Calculated properties

Compound	Space group	Case	Theory	Volume per atom [Å3/atom]	measured
InTe	Fm-3m	+1.2% uniaxial strain along [111]	PBEsol	29.0	unstrained InTe (Fm-3m): volume 29.22 Å³/atom (diffraction)
In$_{2}$NAs	R3m	-	r2SCAN	21.5	-
MgNdNi2P2	P-3m1	-	PBEsol	15.0	-
Ag$_{3}$BrI$_{2}$	Imm2	-	r2SCAN	33.7	-
Mg$_{2}$CoCuN$_{2}$	Pmmm	-	r2SCAN	12.3	-
MgZnSn2As4	Ama2	-	SevenNet-0 (machine-learned potential)	27.6	-
B2 PdAl	-	-	HSE06	14.2	-
Ti4MoRh3	P4/mmm	-	r²SCAN-L	15.1	-
epsilon-Ni$_{3}$N	-	-0.5% uniaxial strain along [1-100]	HSE06	9.6	-
Ti$_{3}$GaC$_{2}$ MAX phase	-	-	PET-OMAD-S (machine-learned potential)	12.2	-
IrCoNiSi$_{6}$	Imm2	-	PBEsol	13.5	-
CdBH$_{5}$	C2/c	-	r2SCAN	10.1	-
RhCoHgAl	F-43m	-	LDA	13.9	-
LuCu$_{2}$GeP	I4mm	-	PET-OMat-S (machine-learned potential)	15.7	-
CB$_{4}$Cl$_{6}$O	R3m	-	LDA	19.3	volume 22.69 Å³/atom (292 K, diffraction)
Cu$_{3}$AsTe$_{4}$	Pmn2$_{1}$	-	PET-OMat-S (machine-learned potential)	27.2	-